First-principles data

compound & symmetry & system & method & remark & result & measured \\
\hline
rhombohedral LaAlO$_3$ & - & - & DFT-PBE & - & average high-frequency dielectric constant 4.704; directionally averaged long-wavelength refractive index 2.169; optical anisotropy Δn (n$_e$ − n$_o$) -0.021 & electronic permittivity 4.51 (perovskite, single crystal, FTIR reflectivity with factorized TO-LO fit), refractive index 2 (single crystal, at 611 nm) \\
CaCdBr$_4$ & P2/m, No. 10 & ultrathin sheet, 3L & r2SCAN+D3(BJ)-ATM & - & energy of cleavage 0.16 J/m² & - \\
HfTiN2 & P4/mmm & - & DFT-PBEsol & - & density of electronic states g(E) within roughly 0.4 eV on either side of the Fermi level 0.397 states/eV per atom & - \\
HfMoN$_2$ & P-6m2, No. 187 & (11-20)-oriented surface, film thickness 8.8 Å & DFT-PBE & - & electron work function 4.07 eV & - \\
PbCdTe$_2$ & R-3m, No. 166 & - & MACE-MPA-0 (machine-learned potential) & - & C44 18.11 GPa; Poisson's ratio from the Hill-averaged bulk and shear moduli 0.330; longitudinal wave velocity of the polycrystalline aggregate 2.906 km/s; transverse acoustic velocity v$_T$ in polycrystalline form 1.463 km/s; θ$_D$^el 154.1 K & - \\
W & - & film, in (001) orientation,, thickness of about 8 Å, with substitution of the outermost W by In & PBE+rVV10L & - & electron work function 4.53 eV & - \\
InBN2 & Cm & - & DFT (r2SCAN) & - & theoretical electronic band gap 0.34 eV & - \\
NaCl-type YBi & - & (001)-oriented surface, film thickness 12.7 Å & DFT-PBE & - & electron work function 3.99 eV & - \\
zinc-blende GaP & F-43m & Sb substituting for P, 1 in 27 & DFT (r2SCAN) & - & substitution energy E$_{sub}$ 1.19 eV & - \\
Ga$_7$AlN$_2$P$_6$ & R3m, No. 160 & - & DFT-PBE & - & lattice parameter a 3.728 Å; c lattice constant 73.35 Å & - \\
Li$_3$Cl$_2$I & I4/mmm, No. 139 & (100)-oriented surface, film thickness 9.7 Å & WC & doubtful: it includes the strain energy of another functional's geometry & E$_{surf}$ 0.20 J/m² & - \\
In$_2$GaAlO$_6$ & Cm, No. 8 & - & r2SCAN+D4 & - & cell volume per atom 11.1 Å3/atom & - \\
Nb2SC MAX phase & P63/mmc & neutral C vacancy, 32-atom cell, from the pure elements & DFT-PBEsol & - & E$_f$ 1.15 eV & - \\
HgGeO3 & R32 & - & DFT (LDA) & - & density of electronic states g(E) within roughly 0.4 eV on either side of the Fermi level 0.037 states/eV per atom & - \\
Ga2AlSb3 & P3m1 & (11-20) surface, 8.6 Å film & DFT (LDA) & - & average nearest-neighbor distance 2.622 Å; geometric slab thickness excluding atomic radii 7.133 Å; closest atom–atom distance 2.604 Å & - \\
FeCoNi & I4mm, No. 107 & (100)-oriented surface, film thickness 3.7 Å & DFT-PBEsol & - & E$_{surf}$ 2.74 J/m² & - \\